Simulation summary

DFT-PBEsol run on LuNbO4 in F-43m finished: volume per atom = 30.7 Å^3/atom
r2SCAN+rVV10 run on NbHfCSb in P6_3mc, hexagonal finished: volume per atom = 16.6 Å^3/atom
r2SCAN+D3(BJ) run on Zr3HfS2Se4Te2 in Cm, monoclinic finished: volume per atom = 26.6 Å^3/atom
HISS run on ZnCuZrMg in F-43m, cubic finished: volume per atom = 16.9 Å^3/atom
MACE-MPA-0 (machine-learned potential) run on AlFeF5 in Immm, orthorhombic finished: volume per atom = 12.3 Å^3/atom; vs measured: volume 11.71 Å³/atom (diffraction)
WC run on WO3 in P21/c finished: volume per atom = 13.4 Å^3/atom; vs measured: WO3 (P4/nmm): volume 13.83 Å³/atom (diffraction)
DFT (r2SCAN) run on AgMn3Ca2Ge4 in C222, orthorhombic finished: volume per atom = 19.6 Å^3/atom
DFT (r2SCAN) run on YLi5F8 in I-4m2 finished: volume per atom = 9.9 Å^3/atom
DFT (r2SCAN) run on In2Al2AsP3 in P3m1 finished: volume per atom = 23.6 Å^3/atom
PET-OMat-S (machine-learned potential) run on AlGa4TlP6 in P3m1, trigonal finished: volume per atom = 22.0 Å^3/atom
PET-OMat-S (machine-learned potential) run on Zn3InAlS6 in R3 finished: volume per atom = 22.2 Å^3/atom
MACE-MPA-0 (machine-learned potential) run on elpasolite Rb2NaAlF6 in Fm-3m finished: volume per atom = 15.0 Å^3/atom
DFT (LDA) run on InCo in Pm-3m, cubic finished: volume per atom = 14.1 Å^3/atom
DFT (r2SCAN) run on TaIn3 in I4/mmm finished: volume per atom = 20.7 Å^3/atom
PET-OMat-S (machine-learned potential) run on ZrBaN2 in I-42d, tetragonal finished: volume per atom = 20.1 Å^3/atom
vdW-DF-cx run on NbTaHf2Ge2 in Immm, orthorhombic finished: volume per atom = 18.1 Å^3/atom